First-principles data

HSE06+D3(BJ) run on SSe7Sn3Ti (P3m1, No. 156), under 1 GPa pressure finished: volume = 22.7 Å³ per atom
DFT (r2SCAN) run on BiO2Sr2Te3Y (Cm, No. 8), (001) plane strained biaxially by +2.4% finished: volume = 29.1 Å³ per atom
DFT (r2SCAN) run on TiVCr2N4 (Pmmm) finished: volume = 9.2 Å³ per atom
DFT (r2SCAN) run on PbCd4S3Te2 (I4/mmm) finished: volume = 25.0 Å³ per atom
DFT (PBEsol) run on ordered SrNiSn0.5Si1.5 (Cm, No. 8), uniaxial strain ∥ [100]: -0.75% finished: volume = 19.1 Å³ per atom
DFT (r2SCAN) run on Cu7S5SeTe (R3m, No. 160) finished: volume = 18.6 Å³ per atom
hybrid DFT (HSE06) run on SrPtTeO6 (P312) finished: volume = 14.2 Å³ per atom
DFT (PBEsol) run on PdSn3 (Cmce, No. 64), (001) plane strained biaxially by +1% finished: volume = 22.6 Å³ per atom; vs expt.: unstrained PdSn3 (Cmce): volume = 22.45 Å³/atom (diffraction)
MACE-MPA-0 (machine-learned potential) run on Mo3NbW2Ag2 (Pmm2), at 3 GPa finished: volume = 16.4 Å³ per atom
DFT (PBEsol) run on CdPbSe2 (P3m1, No. 156) finished: volume = 32.6 Å³ per atom
DFT (r2SCAN) run on Fe5NiSi2 (P-4m2) finished: volume = 11.1 Å³ per atom
MACE-MPA-0+D3(BJ) (machine-learned potential) run on S2Se4Sn3 (P-3m1, No. 164), ordering with P-3m1 symmetry, 17% of pairs unlike finished: volume = 24.6 Å³ per atom
DFT-LDA run on Ge2U (Cmmm, No. 65), (100) plane strained biaxially by +1.5% finished: volume = 19.0 Å³ per atom
SevenNet-0 (machine-learned potential) run on ClF3PdRb2 (Amm2, No. 38) finished: volume = 23.9 Å³ per atom
DFT (r2SCAN) run on TaNb4MoC3 (Cm) finished: volume = 13.8 Å³ per atom
DFT (PBEsol) run on CsIrS2 (P63/mmc, No. 194) finished: volume = 21.5 Å³ per atom